Computed values

Calculations on NaMnZr₂F₁₁ (sodium manganese zirconium fluoride) (C2/m) with r²SCAN+U yield an elastic constant C44 of 23.8 GPa, an elastic constant C55 of 50.9 GPa, an elastic constant C66 of 9.4 GPa, an elastic constant C15 of 25.0 GPa, an elastic constant C25 of -14.9 GPa and an elastic constant C35 of -45.6 GPa.
With r²SCAN+rVV10, we obtain for C24H26Br2Si2 (P-1) an elastic constant C11 of 16.1 GPa, an elastic constant C12 of 7.6 GPa, an elastic constant C13 of 7.2 GPa, an elastic constant C22 of 12.6 GPa, an elastic constant C23 of 7.1 GPa and an elastic constant C33 of 25.7 GPa.
With r2SCAN, we obtain for AuSnNb₂S₄ (gold tin niobium sulfide) (P3̄m1) an elastic constant C11 of 152 GPa, an elastic constant C12 of 44.0 GPa, an elastic constant C13 of 41.4 GPa, an elastic constant C33 of 246 GPa, an elastic constant C44 of 15.4 GPa and an elastic constant C14 of 0.1 GPa.
Calculations on intermetallic Rh₃Al₁₆ (Ccce) with r2SCAN yield an elastic constant C11 of 193 GPa, an elastic constant C12 of 61.0 GPa, an elastic constant C13 of 47.5 GPa, an elastic constant C22 of 281 GPa, an elastic constant C23 of 61.8 GPa and an elastic constant C33 of 195 GPa.
With r2SCAN, we obtain for CeHf₃O₈ (cerium hafnium oxide) (P1̄) an elastic constant C11 of 319 GPa, an elastic constant C12 of 81.9 GPa, an elastic constant C13 of 106 GPa, an elastic constant C22 of 268 GPa, an elastic constant C23 of 76.9 GPa and an elastic constant C33 of 255 GPa.
Calculations on intermetallic CaLa₂Mg₅ (I4/mmm) with r2SCAN yield an elastic constant C11 of 59.8 GPa, an elastic constant C12 of 4.9 GPa, an elastic constant C13 of 30.0 GPa, an elastic constant C33 of 40.7 GPa, an elastic constant C44 of 31.1 GPa and an elastic constant C66 of 3.6 GPa.
Calculations on TiCuZn (P-6m2) with r2SCAN yield an elastic constant C11 of 259 GPa, an elastic constant C12 of 85.3 GPa, an elastic constant C13 of 77.8 GPa, an elastic constant C33 of 179 GPa and an elastic constant C44 of 20.8 GPa.
Calculations on intermetallic Ca₈Ag₂Al (C2/m) with r2SCAN (remark: elastically unstable) yield an elastic constant C44 of 12.2 GPa, an elastic constant C55 of 15.5 GPa, an elastic constant C66 of -8.6 GPa, an elastic constant C15 of -3.4 GPa, an elastic constant C25 of 5.2 GPa and an elastic constant C35 of 1.3 GPa.
Calculations on α-PbO₂ with r2SCAN yield an elastic constant C44 of 34.2 GPa, an elastic constant C55 of 53.8 GPa and an elastic constant C66 of 69.1 GPa.
With r²SCAN+U, we obtain for Mg4VO5 (I4/m) an elastic constant C16 of -4.0 GPa.
Calculations on Al8C3N4 (R-3m) with r2SCAN yield an elastic constant C11 of 342 GPa, an elastic constant C12 of 139 GPa, an elastic constant C13 of 71.7 GPa, an elastic constant C33 of 409 GPa, an elastic constant C44 of 107 GPa and an elastic constant C14 of -5.9 GPa.
With r2SCAN, we obtain for Sc4O (Pm-3m) an elastic constant C11 of 122 GPa, an elastic constant C12 of 64.7 GPa and an elastic constant C44 of 74.2 GPa.
With r²SCAN+U, we obtain for ZnCoO₃ (zinc cobalt oxide) (C2/c) an elastic constant C11 of 226 GPa, an elastic constant C12 of 131 GPa, an elastic constant C13 of 110 GPa, an elastic constant C22 of 319 GPa, an elastic constant C23 of 135 GPa and an elastic constant C33 of 316 GPa.
Calculations on high-pressure orthorhombic FeP₄ with r2SCAN yield an elastic constant C44 of 83.1 GPa, an elastic constant C55 of 116 GPa and an elastic constant C66 of 185 GPa.
With r2SCAN, we obtain for β′-AgZn (Pm-3m) an elastic constant C11 of 116 GPa, an elastic constant C12 of 105 GPa and an elastic constant C44 of 62.4 GPa. As measured, it has a C11 of 101.9 GPa (ultrasonic pulse-echo data of Matsuo 1980) and a C44 of 54.8 GPa (ultrasonic pulse-echo data of Matsuo 1980).
With r2SCAN, we obtain for ordered Mg₀.₅Zn₀.₅Ni₂ (F4̄3m) an elastic constant C11 of 227 GPa, an elastic constant C12 of 121 GPa and an elastic constant C44 of 78.4 GPa.